Calculated properties

## ordered Sc₀.₅Al₀.₅N (space group Cmmm, No. 65)
r²SCAN results
remark: without LO-TO splitting
maximum zone-center phonon frequency (no LO-TO splitting): 696 1/cm

## TaNbCS₂ (space group C2/m, No. 12)
BEEF-vdW results
average volume per atom: 17.0 Å3/atom

## TiZrGe (space group Ima2, No. 46), keeping the TiNbGe lattice
r²SCAN results
λe-ph: 0.229
mean free path of electrons at 300 K: 9.120 nm

## Mg2Ni (space group C2/m)
r2SCAN+rVV10 results
DOS near EF (about ±0.4 eV): 0.467 states/eV per atom

## Ni₂AgAl₃ (space group Cmmm, No. 65)
MACE-MPA-0 (machine-learned potential) results
incompressibility: 136 GPa

## Ge₃SeTe₂ (space group P3m1, No. 156)
TASK results
conduction-band effective mass: 0.17 m0

## CaZrP₂O₈ (space group P3̄m1, No. 164)
r2SCANh+SOC results
theoretical Eg (direct): 5.089 eV

## Lu₂ZnC (space group P6₃/mmc, No. 194)
BEEF-vdW results
DOS near EF (about ±0.2 eV): 0.984 states/eV per atom

## Cs₂K₂TiTe₄ (space group C222, No. 21)
DD-RSH-CAM results
theoretical Eg (direct): 3.781 eV

## FeMn₄ (space group I4/m, No. 87), at 4 GPa
r2SCAN+SOC results
magnetic moment per atom: 0.00 Bohr magnetons per atom

## ordered ZnS₀.₄Se₀.₄Te₀.₂ (space group R3m, No. 160)
AK13 results
orientationally averaged effective hole mass (harmonic average): 0.413 m0

## BeCd3SeTe3 (space group Cm)
GGA-PBEsol results
remark: doubtful
direction-averaged optical dielectric constant: 8.283
orientationally averaged refractive index in the long-wavelength limit: 2.878

## Hf₂Rh₆C (space group Fm3̄m, No. 225)
GGA-PBEsol results
remark: without LO-TO splitting
maximum zone-center phonon frequency (no LO-TO splitting): 593 1/cm

## wurtzite zinc(II) selenide (space group P6₃mc, No. 186), -0.5% [112̄0] uniaxial strain
r²SCAN results
lowest zone-center optical phonon frequency (negative if imaginary): 54.41 1/cm
direction-averaged optical dielectric constant: 6.298
orientationally averaged refractive index in the long-wavelength limit: 2.510
experimental value: unstrained ZnSe (F-43m): electronic permittivity = 5.9, refractive index = 2.42 (mid-infrared)

## RbPCl3F (space group P1), on the lattice of RbAsCl3F
r²SCAN results
remark: without LO-TO splitting
maximum zone-center phonon frequency (no LO-TO splitting): 783 1/cm

## ordered HgSn₀.₅Ge₀.₅Sb₂ (space group I4̄, No. 82)
PBEsol+D3(BJ) results
remark: doubtful: it includes the strain energy of another functional's geometry
formation energy per atom: 0.14 eV/atom